Calculated properties

| compound | symmetry | system | functional | remark | computed band gap [eV] | experimental value |
|---|---|---|---|---|---|---|
| CFeO2Pb | No. 123 | - | GGA-PBE | - | 0.00 | - |
| ordered Ga0.2Al0.8As | No. 8 | -3% uniaxial strain along [001], other dimensions held | GGA-PBEsol | - | 1.08 | - |
| AsGaIn4P4 | No. 8 | - | GGA-PBE | - | 0.45 | - |
| Al2Ni3Ti3 | No. 6 | +2% uniaxial strain along [001] | WC | - | 0.00 | - |
| ZrSiO4 (zirconium silicate) | No. 216 | - | HSE | - | 6.42 | ZrSiO4 (amorphous): band gap 6.0 eV |
| CrO3 (chromium trioxide) | No. 40 | - | PBE+D3(BJ) | - | 1.94 | optical gap 2.0 eV (crystalline) |
| shandite-type Co3InS2Sn | - | -1.5% biaxial strain in the (11-20) plane | HSE | doubtful: the step to a band edge, which was taken from another method's bands, may not hold here | 0.75 | - |
| Ga2PSb | P-4m2 | - | PBE0 | - | 1.38 | - |
| CuAu-I Al0.5Ga0.5As | - | -1.5% biaxial strain in the (110) plane | HSE | - | 1.72 | - |
| BrCl2Cs3 | No. 164 | - | GW (G0W0@PBE) | - | 7.13 | - |
| InN3ScY | No. 12 | C2/m order with 57% unlike pairs | r²SCAN | - | 1.66 | - |
| H6NbScZr2 | No. 38 | at 1.5 GPa | HSE03 | - | 0.00 | - |
| Ba2ZrSnO6 | P4/mmm | - | LDA | - | 2.65 | BaZr0.5Sn0.5O3 (alloy, Pm-3m): band gap 4.2 eV (UV-vis diffuse reflectance at room temperature) |
| ordered Cd0.25Zn0.75O | No. 6 | +3% biaxial strain in the (001) plane, other dimensions held | HSE | - | 1.76 | Cd0.25Zn0.75O (alloy, P63mc): band gap 2.46 eV (film, near-band-edge luminescence) |
| MoS3 (molybdenum trisulfide) | - | two-dimensional structure | GGA-PBEsol | doubtful | 0.48 | - |
| Cd2S3SeZn2 | No. 156 | - | RPBE | - | 0.86 | - |
| Co2PdPtSi4 | No. 6 | - | GGA-PBE | - | 0.00 | - |
| Ti2CS2 | I4/mmm | - | r2SCAN+D3(BJ) | - | 0.00 | - |
| GeO6Si2 | No. 21 | at 10 GPa | mBJ | - | 7.66 | - |
| IrP3 (iridium triphosphide) | No. 204 | on the lattice of IrAs3 | HSEsol | - | 0.81 | - |
| YAlO3 (yttrium orthoaluminate) | No. 155 | -3% uniaxial strain along [0001] | GW (G0W0@PBE) | - | 5.87 | - |
| K2NiF4-type calcium orthogermanate | - | at 5 GPa | HSE03 | - | 5.14 | - |
| modified spinel magnesium orthosilicate | - | +0.5% uniaxial strain along [001] | GGA-PBEsol | - | 4.58 | unstrained Mg2SiO4 (forsterite, Pnma): band gap 8.7 eV (300 K, normal-incidence specular reflectance) |
| SeSn3Te2 | No. 164 | +2.4% biaxial strain in the (0001) plane, other dimensions held | GGA-PBEsol | - | 0.00 | - |